- Ta₂Te (space group P4/nmm): r2SCAN mean atomic volume 22 Å3/atom
- Pb2AcBr2F5 (space group C2/m): r2SCAN mean atomic volume 19 Å3/atom
- Li₇Na₂As₃ (space group P3̄m1): optB86b-vdW mean atomic volume 16 Å3/atom
- Y₂La₂O₄TeF₂ (space group I4/mmm): r2SCAN mean atomic volume 17 Å3/atom
- HgAg₂GeTe₂Se₂ (space group C2): r2SCAN+rVV10 mean atomic volume 28 Å3/atom
- Al₃Co₅Ti₂ (space group R3̄m): r2SCAN mean atomic volume 12 Å3/atom
- NiLuGe (space group Pnma): r2SCAN mean atomic volume 17 Å3/atom
- Lu2PtGe6 (space group C2/m): r2SCAN mean atomic volume 19 Å3/atom
- Si₂₄O₅₀ (space group I4̄m2): r2SCAN mean atomic volume 18 Å3/atom
- Gd3BiO6 (space group R-3): r2SCAN mean atomic volume 16 Å3/atom
- monazite-type strontium selenate: r2SCAN mean atomic volume 15 Å3/atom; vs experimental value: volume 14.52 Å³/atom (diffraction)
- TaTeS (space group P-3m1): optB86b-vdW mean atomic volume 23 Å3/atom